DFT results

r²SCAN run on ordered Mg₀.₅Zn₀.₅O [Pmmn, orthorhombic], +2.4% uniaxial strain along [001] finished: directional harmonic mean hole mass ⟨1/mh*⟩⁻¹ = 1.343 m_e, energy relative to the unstrained structure = 4.250 meV per atom, uniaxial normal stress (compression negative) = 5.938 GPa
PET-OMat-S (machine-learned potential) run on Al₂CuRu [P4/mmm, tetragonal], -3% biaxial strain in the (100) plane, other dimensions held (remark: without LO-TO splitting) finished: highest optical phonon frequency at Γ = 456 cm^-1
PBE run on Os₂P₃C [Pmn2₁, orthorhombic], at 8 GPa finished: theoretical density = 9.907 g cm⁻³, mean distance to the closest neighbouring atom = 2.115 Å, average nearest-neighbor distance at the 3-coordinate P site = 2.168 Å
r2SCAN+D3(BJ) run on ordered GaTe₀.₇₅Se₀.₂₅ [P-3m1, trigonal], P-3m1 order with 0% unlike pairs finished: theoretical density = 5.309 g cm⁻³, mean distance to the closest neighbouring atom = 2.521 Å, length of lattice vector a = 3.998 Å, c-axis length = 33.47 Å
PET-OMat-S (machine-learned potential) run on hexagonal close-packed tungsten finished: V/N = 16.6 Å³/atom; vs measured: W (Im-3m): volume = 15.85 Å³/atom (298 K, diffraction)
PBE+D3(BJ) run on Sb₂Se₃ (antimony selenide) [Pnma, orthorhombic], -2% biaxial strain in the (100) plane (remark: doubtful) finished: average electron effective mass = 0.32 m_e; vs measured: unstrained Sb2Se3 (Pnma): electron mass = 2.2 m_e
rigid-ion Morse (force field) run on SnMg₂SiO₆ [R3, rhombohedral] finished: V/N = 10.3 Å³/atom
PBEsol run on Nb2WVO8 [Pmmm] finished: density of electronic states g(E) within roughly 0.4 eV on either side of the Fermi level = 0.483 states/eV per atom, spin polarization P close to the Fermi level = 27.67 %, maximum site-projected spin moment = 1.730 Bohr magnetons
r²SCAN run on ZrHfN₂O [Cm, monoclinic], +4.5% biaxial strain in the (010) plane finished: first-shell Hf bond distance (max.) = 2.394 Å, (010) out-of-plane strain = -2.441 %
MACE-MPA-0 (machine-learned potential) run on ordered Cd₀.₅Zn₀.₅S [I-42d, tetragonal] finished: bulk modulus = 59 GPa
PBEsol run on Rb₂Se₃ [Cmc2₁, orthorhombic] finished: V/N = 32.2 Å³/atom; vs measured: volume = 34.02 Å³/atom (diffraction)
PBEsol run on Ni₂FeCrP₂ [P-62m, hexagonal], +3% biaxial strain in the (0001) plane finished: density of electronic states g(E) within roughly 0.4 eV on either side of the Fermi level = 0.770 states/eV per atom, spin polarization P close to the Fermi level = -23.30 %, maximum site-projected spin moment = 2.148 Bohr magnetons
LDA run on WZ indium phosphide finished: Debye temperature from elastic constants = 298.5 K; vs measured: InP (F-43m): Debye temperature = 425 K (quoted as acoustic-phonon Debye temperature, approximate)
PBEsol run on TaN (tantalum nitride) [P-62m, hexagonal], -0.8% uniaxial strain along [0001] finished: length of lattice vector a = 5.194 Å, c-axis length = 2.874 Å, theoretical density = 14.47 g cm⁻³, mean distance to the closest neighbouring atom = 2.077 Å, shortest Ta–neighbor distance in the first coordination shell = 2.041 Å, first-shell Ta bond distance (max.) = 2.150 Å; vs measured: unstrained TaN (ε, hexagonal, P-62m): a = 5.191, c = 2.906 Å, density = 13800 kg/m³
PBE run on MnSe (manganese selenide) [Fm-3m, cubic], at 3 GPa finished: density of electronic states g(E) within roughly 0.2 eV on either side of the Fermi level = 0.616 states/eV per atom, mean Fermi speed = 5.675 10⁵ m/s, spin polarization P close to the Fermi level = -25.90 %, maximum site-projected spin moment = 4.017 Bohr magnetons
PBE run on ZrCrCSi [R3m], at 6 GPa finished: V/N = 13.0 Å³/atom
revTPSS run on CoFe [P-6m2, hexagonal], on the lattice of FePd finished: theoretical bandgap energy = 0.00 eV; vs measured: unstrained CoFe (phase not stated): band gap = 0 eV (metallic, no gap)
PBE+U run on Ga₈Au₃Gd₃ [Immm, orthorhombic] finished: V/N = 19.5 Å³/atom
PBE run on Pb₂ZrTiO₆ (PZT 50/50) [I4mm, tetragonal], -1.6% biaxial strain in the (001) plane finished: energy relative to the unstrained structure = 3.518 meV per atom, average of the two in-plane principal stresses (tension taken as positive) = -1.944 GPa
BLYP run on Co (cobalt) [Im-3m, cubic] finished: density of electronic states g(E) within roughly 0.2 eV on either side of the Fermi level = 1.597 states/eV per atom, mean Fermi speed = 3.047 10⁵ m/s, spin polarization P close to the Fermi level = -82.08 %, maximum site-projected spin moment = 1.848 Bohr magnetons; vs measured: Co (Im-3m): ordered moment = 1.7 μB (film, for Co)
r2SCAN+D3(BJ)-ATM+SOC run on NbMoN [P3m1, trigonal], on the lattice of TaNbN finished: density of electronic states g(E) within roughly 0.2 eV on either side of the Fermi level = 0.653 states/eV per atom, mean Fermi speed = 5.372 10⁵ m/s
PBE run on GaAlIn₂As₄ [Pm, monoclinic], +1.5% biaxial strain in the (010) plane finished: energy relative to the unstrained structure = 3.619 meV per atom, average of the two in-plane principal stresses (tension taken as positive) = 1.601 GPa
PET-MAD-S 1.6+D3(BJ) (machine-learned potential) run on GaBNAs [P-6m2, hexagonal] finished: V/N = 16.1 Å³/atom
MACE-MPA-0 (machine-learned potential) run on FeRuTe₄ [P2/m, monoclinic] finished: polycrystalline shear modulus in the Voigt-Reuss-Hill approximation = 64.89 GPa, Young's modulus (Voigt–Reuss–Hill average) = 157.6 GPa, Hill-averaged Poisson ratio = 0.214, polycrystalline P-wave velocity = 4.657 km/s, polycrystalline transverse sound velocity = 2.810 km/s, Debye temperature from elastic constants = 327.8 K